First-principles data

[optB86b-vdW] hauerite (MnS2) (Pa-3): calculated E_gap = 0.00 eV [measured: band gap = 2.0 eV (approximate value quoted from Zhou et al.)]
[G0W0@r2SCAN] InAlP2 (#122), geometry: r2SCAN: calculated E_gap = 2.63 eV [measured: Al0.5In0.5P (alloy, F-43m): smallest direct gap = 2.69 eV (film, 5 K)]
[r²SCAN] SrMgF4 (P21): calculated E_gap = 7.72 eV
[QSGW with the vertex] calcium aluminum silicon nitride (#9), geometry: r2SCAN: calculated E_gap = 6.19 eV [measured: CaAlSiN3 (orthorhombic, Cmc21): band gap = 4.91 eV]
[r2SCAN0] potassium metatantalate (#221), geometry: r2SCAN: calculated E_gap = 4.64 eV [measured: band gap = 3.6 eV (perovskite)]
[HISS] RbSb (#19), at the r2SCAN+rVV10 geometry: calculated E_gap = 1.27 eV [measured: band gap = 0.88 eV]
[PBE0] SnF4 (I4/mmm): calculated E_gap = 6.51 eV
[HSE06+D3] Li2In2SiS6 (#9): calculated E_gap = 3.27 eV [measured: band gap = 3.61 eV]
[MS2] barium zinc fluoride (#36): calculated E_gap = 4.95 eV
[HSE] lithium gallium diselenide (#33): calculated E_gap = 3.19 eV [measured: band gap = 3.34 eV (single crystal, 298 K)]
[revTPSS] NbBr5 (P-1) (remark: it relaxed far from the starting structure): calculated E_gap = 1.84 eV [measured: NbBr5 (phase not stated): band gap = 2.0 eV]
[HSE] K2Au2SnS4 (#2): calculated E_gap = 2.84 eV [measured: band gap = 2.75 eV (triclinic)]
[r2SCANh] BaM (#194): calculated E_gap = 2.20 eV
[PBE0] nickelous sulfate (#63): calculated E_gap = 5.79 eV
[r2SCANh] α-germanium(II) sulfide, at the r2SCAN+rVV10 geometry: calculated E_gap = 1.77 eV [measured: band gap = 1.65 eV]
[GGA-PBE] chalcopyrite magnesium silicon diphosphide: calculated E_gap = 1.37 eV [measured: band gap = 2.34 eV (chalcopyrite, UV-vis-NIR transmittance)]